Computed values

When the (0001) I2O12Zn5 surface (R-3) is calculated with r2SCAN, the surface formation energy is 0.38 J/m2. When the (01-12) AuInS2 surface (R-3m) is calculated with HSE06, as a correction to r2SCAN, the HSE06-calculated ionization energy (IE) is 6.42 eV and the electron affinity χ calculated with HSE06 is 4.60 eV. When CuAu-ordered Ga0.5Al0.5As is calculated with HSE06, the calculated energy gap is 1.88 eV. We ran optB86b-vdW on BeCuTe2 (I-42d) and found that its calculated energy gap is 0.00 eV. We ran r2SCAN on PdY2 (I4/mmm) (nonmagnetic calculation) and found that its ρ is 6.05 g/cm³, its cohesive energy is 4.66 eV/atom and its DOS at the Fermi level is 0.816 per eV per atom. When a neutral tellurium monovacancy (VTe) in ordered SbTe0.5Se2.5 (Cmcm) (in the tellurium-rich limit) is calculated with r2SCAN+rVV10, the formation energy E_f is 0.69 eV. We ran r2SCAN on BaBiO3 (P-1) and found that its ρ is 7.69 g/cm³, its energy relative to the most stable decomposition products is 49 meV/atom and its cohesive energy is 4.51 eV/atom. When BaBiO3 (orthorhombic) is measured, the density is 7.88 g/cm³. We ran r2SCAN on Ag5Hf12Os4Re5 (Cmmm) and found that its mean atomic volume is 17.7 A^3/atom. When the (0001) Mg4N6Ti3 surface (R-3m) is calculated with RPBE (remark: on (0001), with the saddle 0.03 eV below the gas), the RPBE activation energy for H2O dissociation from the gas phase is 0.00 eV. We ran r2SCAN on Si3Y5 (I4/mcm) and found that its ρ is 4.52 g/cm³, its energy relative to the most stable decomposition products is 63 meV/atom, its cohesive energy is 5.05 eV/atom and its DOS at the Fermi level is 0.93 per eV per atom. Measurements on Si3Y5 (Mn5Si3 type, P63/mcm) find a density of 4.46 g/cm³. When O3SnTl2 (Cmcm) is calculated with HSE06, the calculated E_g^dir is 2.09 eV and the bandgap calculated with spin–orbit coupling (SOC) is 2.01 eV. We ran r2SCAN on B2O3 (P-6) (nonmagnetic calculation) and found that its mean atomic volume is 14.3 A^3/atom. When B2O3 (P3121) is measured, the volume is 9.05 Å³/atom (diffraction). When CoNi4Cu11 (P4/mmm) is calculated with r2SCAN, the E_f is 0.01 eV/atom. We ran r2SCAN on Al3C3Hf2NaSb2 (P6_3/mmc) and found that its calculated energy gap is 0.00 eV. We ran r2SCAN+rVV10 on Bi2MgO4 (P2_1/c) and found that its ρ is 7.82 g/cm³, its energy relative to the most stable decomposition products is 18 meV/atom and its cohesive energy is 4.42 eV/atom. We ran r2SCAN+rVV10 on the (010) ClCuMgS9Zn8 surface (Pmc2_1) and found that its surface formation energy is 0.15 J/m2.